At the PET-OMAD-S+D3(BJ) (machine-learned potential) level, Cd2Zn3Se4Te (Imm2, no. 44) (-3% biaxial strain in the (001) plane) shows a volume of 24.3 Å3/atom.

According to r²SCAN, Al2AsP (P-4m2, no. 115) (-1% uniaxial strain along [110]) has a volume of 21.6 Å3/atom.

At the MACE-MPA-0 (machine-learned potential) level, TiMoSi4 (Cmme) shows a volume of 13.6 Å3/atom.

According to r²SCAN, In4AlP2As3 (I-4m2) has a volume of 26.2 Å3/atom.

At the MACE-MPA-0 (machine-learned potential) level, zirconium vanadium oxide (Zr3VO8) (Pm-3m, no. 221) (at 8 GPa) shows a volume of 10.6 Å3/atom.

According to SCAN, calcium boride (CaB6) (Pm-3m, no. 221) has a volume of 10.1 Å3/atom. In the lab, it shows a volume of 10.17 Å³/atom (diffraction).

According to GGA-PBEsol, yttrium iron oxide (YFeO3) (R-3c, no. 167) has a volume of 10.4 Å3/atom. Experiment gives YFeO3 (Pnma) a volume of 11.19 Å³/atom (diffraction).

At the LDA level, SnGePb3 (R3m, no. 160) shows a volume of 33.2 Å3/atom.

At the PET-OMat-S (machine-learned potential) level, Yb2RbTlS2Se2 (R3m, no. 160) (-3.6% biaxial strain in the (0001) plane) shows a volume of 26.4 Å3/atom.

At the GGA-PBE level, Al2NP (P-4m2, no. 115) (+0.8% biaxial strain in the (110) plane) shows a volume of 15.2 Å3/atom.

At the PET-MAD-S 1.6 (machine-learned potential) level, lithium vanadium sulfide (LiVS3) (R3c, no. 161) shows a volume of 17.7 Å3/atom.

According to PET-OMat-S (machine-learned potential), Pd3Ni4Ge4Si (I4mm, no. 107) (-1% biaxial strain in the (001) plane) has a volume of 13.9 Å3/atom.

According to GGA-PBEsol, TiO2-B (+2.4% biaxial strain in the (010) plane) has a volume of 12.2 Å3/atom. When unstrained TiO2 (P42/mnm) is measured, the volume is 10.39 Å³/atom (300 K, diffraction).

According to GGA-PBE, Y2O2Se (P-3m1) (-2% uniaxial strain along [0001]) has a volume of 17.3 Å3/atom.

According to GGA-PBEsol, β-MnO2 (P42/mnm) (remark: not the ground state) has a volume of 9.2 Å3/atom. When MnO2 (P42/mnm) is measured, the volume is 9.25 Å³/atom (diffraction).

At the r²SCAN level, Heusler LiIrGa2 (-1.5% biaxial strain in the (001) plane) shows a volume of 13.7 Å3/atom. In the lab, unstrained LiIrGa2 (Fm-3m) shows a volume of 13.53 Å³/atom (diffraction).

According to GGA-PBEsol, the Lu-Y-Zr-Ta compound LuYZrTa (Pmm2, no. 25) (-1.5% biaxial strain in the (001) plane) has a volume of 23.1 Å3/atom.

At the GGA-PBEsol level, Mg4Cd4S5Se3 (R3m, no. 160) shows a volume of 25.0 Å3/atom.

According to GGA-PBEsol, barium titanium niobium sulfide (Ba2TiNbS6) (P-3m1, no. 164) (-1.6% uniaxial strain along [1-100]) has a volume of 22.2 Å3/atom.

At the optB88-vdW level, simple cubic Bi (Pm-3m) shows a volume of 36.7 Å3/atom. When Bi (R-3m) is measured, the volume is 35.38 Å³/atom (diffraction).

According to rev-vdW-DF2, AlB3As4 (Imm2, no. 44) has a volume of 16.1 Å3/atom.

According to GFN1-xTB (tight binding), AuCu5I6 (P3m1) has a volume of 30.6 Å3/atom.

At the MACE-MPA-0 (machine-learned potential) level, platinum silicide (Pt2Si3) (P6_3/mmc, no. 194) shows a volume of 16.0 Å3/atom.

According to GGA-PBE, SrCo4Pb2 (Fmmm) has a volume of 19.3 Å3/atom.